## Si in C2/m, +2.4% isotropic strain within the (010) plane
r2SCAN results
remark: without LO-TO splitting
highest Γ-point phonon frequency: 516 cm-1
experiment: unstrained Si (diamond cubic, Fd-3m): highest zone-centre phonon 520 cm⁻¹ (single crystal, micro-Raman)

## ZrP in P63/mmc
PBEsol results
remark: without LO-TO splitting
highest Γ-point phonon frequency: 359 cm-1

## AgBa2LiP2 in P-6m2
SOGGA11 results
remark: without LO-TO splitting
highest Γ-point phonon frequency: 346 cm-1

## CdZnCu2Mg4Ba2 in P4mm
PET-OMat-S (machine-learned potential) results
remark: without LO-TO splitting
highest Γ-point phonon frequency: 214 cm-1

## CdCaC2O6 in R-3, at the lattice parameters of CaMgC2O6
PBEsol results
remark: without LO-TO splitting
highest Γ-point phonon frequency: 1471 cm-1

## C5H5NO3 in Pnma, at 4 GPa
SevenNet-0+D3(BJ) (machine-learned potential) results
remark: without LO-TO splitting
highest Γ-point phonon frequency: 3322 cm-1

## Hg2MgTe3 in Imm2
PBEsol results
remark: without LO-TO splitting
highest Γ-point phonon frequency: 245 cm-1

## In3AuSb2Te2 in P-4m2
PBEsol results
remark: without LO-TO splitting
highest Γ-point phonon frequency: 177 cm-1

## BaCa2AlO4F in I4/mcm
SevenNet-0 (machine-learned potential) results
remark: without LO-TO splitting
highest Γ-point phonon frequency: 709 cm-1

## CuRuW2 in P4/mmm
PET-OMat-S (machine-learned potential) results
remark: without LO-TO splitting
highest Γ-point phonon frequency: 213 cm-1

## CuZn7O8 in P4/mmm
PBEsol results
remark: without LO-TO splitting
highest Γ-point phonon frequency: 467 cm-1

## C4H8I4Sn in P-421c, under an applied pressure of 3 GPa
CHGNet 0.3.0+D3(BJ) (machine-learned potential) results
remark: without LO-TO splitting
highest Γ-point phonon frequency: 3039 cm-1

## AlPtMo in Cmmm
HSE06 results
remark: without LO-TO splitting
highest Γ-point phonon frequency: 330 cm-1

## Sc2In2GaN5 in R-3m
PBEsol results
remark: without LO-TO splitting
highest Γ-point phonon frequency: 621 cm-1

## Ni2Mn3RuFe2 in R3m
PET-OMat-S (machine-learned potential) results
remark: without LO-TO splitting
highest Γ-point phonon frequency: 266 cm-1

## Ti2Ni3Co3Nb4 in Pm
PET-OMat-S (machine-learned potential) results
remark: without LO-TO splitting
highest Γ-point phonon frequency: 341 cm-1

## C16H12N8O2 in P-1
PET-OMat-S+D3(BJ) (machine-learned potential) results
remark: without LO-TO splitting
highest Γ-point phonon frequency: 3162 cm-1

## ZrIr2Si3 in I4/mmm
SevenNet-l3i5 (machine-learned potential) results
remark: without LO-TO splitting
highest Γ-point phonon frequency: 508 cm-1

## Nb3Ru4Sn in R-3m
PBEsol results
remark: without LO-TO splitting
highest Γ-point phonon frequency: 212 cm-1

## ReBaF6 in R-3m
PBEsol results
remark: without LO-TO splitting
highest Γ-point phonon frequency: 620 cm-1

## Pb7S5Se2 in C2/m
PET-MAD-S 1.6 (machine-learned potential) results
remark: without LO-TO splitting
highest Γ-point phonon frequency: 219 cm-1

## TiSi4C5 in R3m
PBEsol results
remark: without LO-TO splitting
highest Γ-point phonon frequency: 882 cm-1

## PdHf4 in I4/mmm
MACE-MPA-0 (machine-learned potential) results
remark: without LO-TO splitting
highest Γ-point phonon frequency: 143 cm-1

## RhRuHf6 in I4/mmm
PBEsol results
remark: without LO-TO splitting
highest Γ-point phonon frequency: 153 cm-1

## Al3Ni2Mn in P4/mmm
SevenNet-l3i5 (machine-learned potential) results
remark: not the ground state; without LO-TO splitting
highest Γ-point phonon frequency: 357 cm-1

## CuAgK2Te2 in P-6m2
r2SCAN results
remark: without LO-TO splitting
highest Γ-point phonon frequency: 170 cm-1

## VFe2Al in Fm-3m, -0.5% biaxial strain in the (001) plane
PBEsol results
remark: without LO-TO splitting
highest Γ-point phonon frequency: 395 cm-1

## LiPt3Sr2As4 in P-4m2
PBEsol results
remark: without LO-TO splitting
highest Γ-point phonon frequency: 381 cm-1

## CuAgCs2Te2 in P-6m2
PBEsol results
remark: without LO-TO splitting
highest Γ-point phonon frequency: 171 cm-1

## Lu3Si5N9O in Pbcm
SevenNet-0 (machine-learned potential) results
remark: without LO-TO splitting
highest Γ-point phonon frequency: 1147 cm-1

## Na2ZnSnSe4 in I-42m
PBEsol results
remark: without LO-TO splitting
highest Γ-point phonon frequency: 250 cm-1

## NpSbS in P4/nmm
PET-OMat-S (machine-learned potential) results
remark: without LO-TO splitting
highest Γ-point phonon frequency: 260 cm-1